First-principles data

hexagonal VMoC₂ [#194] | DFT-PBEsol | V/N 9.7 Å³ per atom
monoclinic AlNiCo₂NbTi [#12] | DFT-PBEsol | V/N 12.7 Å³ per atom
monoclinic PbSnGe₃Si₃ [#6], -2% (001) biaxial strain | PET-OMAD-S (machine-learned potential) | V/N 24.1 Å³ per atom
trigonal ordered Sr₀.₅Ba₀.₅CuAs [#164] | DFT-r2SCAN | V/N 23.7 Å³ per atom
HfCo2Ag [P4/mmm] | DFT-PBEsol | V/N 13.8 Å³ per atom
orthorhombic InCuPdHf [#44] | DFT-r2SCAN | V/N 16.8 Å³ per atom
fluorite-type SrCl₂, -4.5% (001) biaxial strain | DFT-PBEsol | V/N 25.9 Å³ per atom; vs experiment: unstrained SrCl2 (Fm-3m): volume = 28.30 Å³/atom (diffraction)
rhombohedral Sr₄Te₃ [#166], -2% [112̄0] uniaxial strain | DFT-PBEsol | V/N 39.2 Å³ per atom
orthorhombic CuTa [#63] | r2SCAN+rVV10 | V/N 14.6 Å³ per atom
MgTe [Fm-3m] | r2SCAN-L | V/N 25.9 Å³ per atom; vs experiment: MgTe (P63mc): volume = 33.00 Å³/atom (diffraction)
ReRh2 [Cmcm], +2% biaxial strain in the (010) plane | DFT (LDA) | V/N 13.9 Å³ per atom
monoclinic Nb₂Ba₂O₇ [#12] | DFT-r2SCAN | V/N 20.4 Å³ per atom
TaAlPt3 [Cmcm] | OFR2 | V/N 15.6 Å³ per atom
tetragonal BSi₂As [#122], +1.5% (001) biaxial strain | PET-MAD-S 1.6+D3(BJ) (machine-learned potential) | V/N 16.3 Å³ per atom
tetragonal Zn₂Hg₂BeSe₅ [#119] | MACE-MPA-0 (machine-learned potential) | V/N 24.9 Å³ per atom
ZrCu2Ni2Ga [Imm2], -0.5% biaxial strain in the (001) plane | PET-OMat-S (machine-learned potential) | V/N 13.5 Å³ per atom
Ca5B3O9F [Cm] | DFT-r2SCAN | V/N 12.6 Å³ per atom; vs experiment: volume = 12.59 Å³/atom (diffraction)
orthorhombic ordered Cd₀.₂₅Mg₀.₇₅S [#25] | AM05 | V/N 23.7 Å³ per atom
tetragonal Nb₃Ta₂HfC₆ [#123] | DFT-r2SCAN | V/N 11.4 Å³ per atom
monoclinic HgAg₂SiSe₃Te [#8], -0.75% (001) biaxial strain | PET-OMat-S (machine-learned potential) | V/N 27.9 Å³ per atom
tI16-B₂CO | SevenNet-l3i5 (machine-learned potential) | V/N 6.2 Å³ per atom
TiIrRhCu [F-43m] | r2SCAN+SOC | V/N 13.7 Å³ per atom
δ-Al₃Pd₂ | DFT-r2SCAN | V/N 15.9 Å³ per atom
2H-GaS, -0.75% [0001] uniaxial strain | MACE-MPA-0+D3(BJ) (machine-learned potential) | V/N 21.2 Å³ per atom; vs experiment: unstrained GaS (P63/mmc): volume = 21.57 Å³/atom (diffraction)